Simulation summary

1T-HfSe2 (P-3m1) by r2SCAN => theoretical E_gap 0.59 eV; vs experiment: band gap 1.24 eV (300 K, transmittance and thermoreflectance)
51R-SiC by r2SCANh => theoretical E_gap 2.95 eV; vs experiment: SiC (6H, P63mc): band gap 3.0 eV (UV-Vis-NIR transmission)